DFT results

## AcFeHfO₅ (C2/c, #15)
HSE06 hybrid DFT results
calculated bandgap: 4.43 eV

## CaGe(PO₄)₂ (C2/m, #12)
HSE06 hybrid DFT results
calculated bandgap: 6.27 eV

## SnSiTe₃ (C2/m, #12)
HSE06 hybrid DFT results
calculated bandgap: 0.26 eV

## Fr₃IBr₂ (P3̄m1, #164)
HSE06 hybrid DFT results
calculated bandgap: 4.56 eV

## LaTaSe₃ (C2/m, #12)
HSE06 hybrid DFT results
calculated bandgap: 0.00 eV

## spinel CdCr₂Se₄
HSE06 hybrid DFT results
calculated bandgap: 1.26 eV
lab value: band gap = 1.32 eV (spinel)

## Ce₃NiPt₂Pb₂Sn (Amm2, #38)
r2SCAN meta-GGA results
calculated bandgap: 0.00 eV

## Ba12PtAu6 (R-3)
r2SCAN meta-GGA results
calculated bandgap: 0.00 eV

## FeRh₆Pt₂ (P4₂/mnm, #136)
HSE06 hybrid DFT results
calculated bandgap: 0.00 eV

## EuIrSiN (P4/nmm)
HSE06 hybrid DFT results
calculated bandgap: 0.00 eV

## Sr₃AlP₃ (Cmce, #64)
HSE06 hybrid DFT results
calculated bandgap: 1.79 eV

## Li4BaB2N4 (P-1)
HSE06 hybrid DFT results
calculated bandgap: 4.28 eV

## α-CaSiN₂
HSE06 hybrid DFT results
calculated bandgap: 4.75 eV
lab value: optical gap = 4.5 eV (at an unstated temperature, by diffuse reflectance)

## Rb₂TmYSe₄ (P2/m, #10)
HSE06 hybrid DFT results
remark: 4f levels left out
calculated bandgap: 2.75 eV

## Rb₃Sm₂AcTe₆ (C2/m, #12)
r2SCAN+rVV10 results
remark: 4f levels left out
calculated bandgap: 1.77 eV

## 39H-SiC (P3m1)
HSE06 hybrid DFT results
calculated bandgap: 2.80 eV
lab value: SiC (6H, P63mc): band gap = 3.0 eV (298 K)